| compound | symmetry | system | theory | remark | result | experiment |
|---|---|---|---|---|---|---|
| SiGe | P1 | - | DFT (PBE) | - | maximum distance from Ge to its first-shell neighbors 2.528 Å | - |
| Pt₇Ir | Cmmm | (001)-plane biaxial strain: -0.5% | PET-OMat-S (machine-learned potential) | - | elastic strain energy 0.482 meV atom⁻¹; avg. in-plane stress (+ = tension) -1.008 GPa | - |
| Ni₂FeO₄ | Fd3̄m | (001)-plane biaxial strain: +1.6% | LAK | doubtful | average DOS within approximately ±0.4 eV of the Fermi level 0.777 states/eV per atom | - |
| Ge4Si5C3 | P3m1 | at 2 GPa | r2SCAN+D3(BJ) | - | volume strain εV -1.955 % | - |
| ZnCdGeO₄ | Pmma | - | DFT (PBE) | - | bulk modulus 141 GPa | - |
| SnSb₂Te₄ | I4̄m2 | - | TPSS | doubtful: it includes the strain energy of another functional's geometry | ΔEf -0.08 eV per atom | SnSb2Te4 (R-3m): formation enthalpy -143.6 kJ/mol (powder, 298 K, EMF of concentration cells) |
| AlW | P3m1 | - | EAM (force field) | - | volume per atom 17.4 Å3/atom | - |
| Ag₂ScAu | Fm3̄m | in the unit cell of AuScZn₂ | DFT (PBE) | - | lowest ω_opt(Γ) (< 0 if imaginary) 137.1 cm^-1 | - |
| Al₂PAs | P4̄m2 | in the unit cell of Ga₂PAs | GFN1-xTB (tight binding) | - | lowest ω_opt(Γ) (< 0 if imaginary) 69.35 cm^-1 | - |
| ZnMgBr₄ | Cmmm | - | DFT-LDA | without LO-TO splitting | highest optical phonon frequency at Γ 291 cm^-1 | - |
| ZrPtSb2Cl2 | P2/m | - | DFT (PBE) | - | average distance from the Sb site to its 4 nearest neighbors 2.845 Å | - |
| Al₂GaNi₉ | P4/mmm | +1% uniaxial strain parallel to [100] | SevenNet-l3i5 (machine-learned potential) | - | volume per atom 11.3 Å3/atom | - |
| Sr2HfSnO6 | I4/m | - | SevenNet-0 (machine-learned potential) | - | ΔEf -2.85 eV per atom | - |
| CaSiO₃ | Pm3̄m | in the unit cell of PbSiO₃ | DFT (PBEsol) | - | theoretical smallest valence-to-conduction band gap at the same k-point 3.254 eV | - |
| AlTi₂LaO₆ | Pmn2₁ | - | hybrid DFT (HSE06) | - | total magnetic moment per atom 0.20 μ_B/atom | - |
| CdMg4O5 | I-4m2 | -0.8% biaxial strain in the (001) plane | DFT (PBEsol) | - | static dielectric constant ε0 6.9 | - |